First-principles data

With rVV10, we obtain for a nanosheet of rhombohedral NiBr<sub>2</sub> [#166] (number of layers: 1) an ionization energy of 6.2 eV.

Calculations on a nanosheet of rhombohedral Bi<sub>2</sub>Te<sub>3</sub> [#166] (3-layer stack) with PBE+rVV10L yield an ionization energy of 5.0 eV. When Bi2Te3 (R-3m) is measured, the ionisation energy is 5.3 eV (photoemission threshold).

With PBE, we obtain for the (001) face of rutile (TiO<sub>2</sub>) (thickness t = 7.4 Å) an ionization energy of 5.7 eV. In experiments on it, the ionisation energy is 7.36 eV (single crystal, (001) face, photoelectron spectroscopy).

With revPBE+D3(BJ), we obtain for the (11-20) face of trigonal ordered InP<sub>0.5</sub>Sb<sub>0.5</sub> [#156] (thickness t = 4.4 Å) an ionization energy of 5.0 eV.

With LDA, we obtain for the (11-20) surface of In3P2As [P3m1] (8.5 Å film) an ionization energy of 5.3 eV.

With HSE06@PBE, we obtain for the (110) face of tetragonal LiGaO<sub>2</sub> [#123] (thickness t = 6.4 Å) an ionization energy of 6.9 eV.

With LDA, we obtain for the (001) face of orthorhombic ordered Sn<sub>0.25</sub>Si<sub>0.75</sub> [#63] (6.0 Å layer with hydrogen surface passivation) an ionization energy of 4.9 eV.

Calculations on a thin (110)-oriented layer of CdTe (approx. thickness 14 Å, Se instead of the outermost Te) with PBEsol yield an ionization energy of 5.4 eV.

Calculations on the (10-10) face of 4H-SiC [#186] (5.4 Å layer with hydrogen surface passivation) with HSE06@PBE yield an ionization energy of 5.7 eV.

With WC, we obtain for the (100) face of cotunnite-type BaH<sub>2</sub> (thickness t = 16.6 Å) an ionization energy of 4.7 eV.

With r2SCAN, we obtain for a nanosheet of MoSSe an ionization energy of 5.8 eV.

With PBE, we obtain for neutral v<sub>Se</sub> in a sheet of GeSb<sub>2</sub>SeTe<sub>3</sub> (supercell size: 28 atoms) (remark: doubtful) an ionization energy of 4.2 eV.

Calculations on the (11-20) face of wurtzite Si<sub>0.5</sub>Ge<sub>0.5</sub> [#186] (5.9 Å layer with hydrogen surface passivation) with r2SCAN yield an ionization energy of 5.2 eV.

Calculations on a nanosheet of monoclinic ordered Hf<sub>0.5</sub>Zr<sub>0.5</sub>S<sub>2</sub> [#12] (number of layers: 1) with rev-vdW-DF2 yield an ionization energy of 6.7 eV.

With PBE, we obtain for the (100) face of tetragonal YTaO<sub>4</sub> [#119] (thickness t = 8.0 Å) an ionization energy of 6.6 eV.

Calculations on the (001) face of scheelite-type ThGeO<sub>4</sub> (thickness t = 5.7 Å) with HSE06 yield an ionization energy of 7.7 eV.

Calculations on a neutral Te vacancy (next to 6 Sb) in a sheet of GeSb2Te4 (28-atom cell) with HSE06@PBE (remark: doubtful: the step to a band edge, which was taken from another method's bands, may not hold here) yield an ionization energy of 4.8 eV.

With PBEsol, we obtain for the (010) face of monoclinic Sr<sub>2</sub>HfZrN<sub>4</sub> [#12] (thickness t = 5.0 Å) an ionization energy of 2.7 eV.

With PBE, we obtain for a thin (11-20)-oriented layer of CaAl<sub>2</sub>Si<sub>2</sub> (approx. thickness 8 Å, Sr instead of the outermost Ca) an ionization energy of 3.4 eV.

Calculations on the (010) face of monoclinic MgCd<sub>4</sub>STe<sub>4</sub> [#8] (thickness t = 4.6 Å) with LDA yield an ionization energy of 5.9 eV.

With PBE+D3, we obtain for neutral v<sub>Te</sub> (site 1 of 4) in a sheet of BiSb<sub>3</sub>Se<sub>2</sub>Te<sub>4</sub> (supercell size: 20 atoms) (remark: doubtful) an ionization energy of 4.6 eV.

With PBE0@PBE, we obtain for the (11-20) surface of InAlN2 [P3m1] (9.9 Å film) an ionization energy of 6.4 eV.

With HSE06@PBE, we obtain for the (11-20) face of wurtzite AlN (thickness t = 4.7 Å) an ionization energy of 6.3 eV. In the lab, AlN (P63mc) shows an ionisation energy of 9.5 eV (air-exposed epitaxial film, unchanged after sputter and anneal, synchrotron ARUPS).

Calculations on the (110) face of tetragonal Sc<sub>2</sub>GaAlN<sub>4</sub> [#123] (thickness t = 10.8 Å) with SCAN yield an ionization energy of 3.9 eV.